Simulation summary

Q: What does r2SCAN give for Sc$_2$Ni$_6$Al [P$\bar{3}$m1, #164]?
A: The cell volume per atom is 13.2 Å³ per atom.

Task: estimate the r2SCAN result for Li3IrH4 [Cmcm].
Answer: cell volume per atom 9.2 Å³ per atom

Q: What does r2SCAN give for WPd$_5$Cu$_4$ [P4/mmm, #123]?
A: The cell volume per atom is 13.6 Å³ per atom.

Task: estimate the r²SCAN+U+rVV10 result for V(C$_4$O$_4$)(OH)·3H$_2$O [P$\bar{1}$, #2].
Answer: cell volume per atom 9.4 Å³ per atom
Measurements on it find a volume of 9.94 Å³/atom (diffraction).

Q: What does r²SCAN+rVV10 give for Cs$_2$KGdBr$_6$ [Fm$\bar{3}$m, #225]?
A: The cell volume per atom is 39.9 Å³ per atom.

Task: estimate the r2SCAN result for Y$_5$ZrPt$_6$ [Immm, #71].
Answer: cell volume per atom 20.8 Å³ per atom

Q: What does r2SCAN give for Li$_4$Gd$_3$Pb$_4$ [Immm, #71]?
A: The cell volume per atom is 23.6 Å³ per atom.

Task: estimate the r2SCAN result for Ca$_2$Pd$_4$GaGe$_3$ [P$\bar{4}$m2, #115].
Answer: cell volume per atom 18.7 Å³ per atom

Task: estimate the r²SCAN+rVV10 result for CsIr$_2$Sb$_2$ [I4/mmm, #139].
Answer: cell volume per atom 27.3 Å³ per atom

Task: estimate the r²SCAN+rVV10 result for NaBaAsS3 [P21/c].
Answer: cell volume per atom 25.9 Å³ per atom

Q: What does r2SCAN give for Sc$_3$Zr$_2$N$_4$ [C2/m, #12]?
A: The cell volume per atom is 13.1 Å³ per atom.

Q: What does r²SCAN+rVV10 give for CeEuO$_2$Br$_2$ [P4mm, #99]?
A: The cell volume per atom is 20.4 Å³ per atom.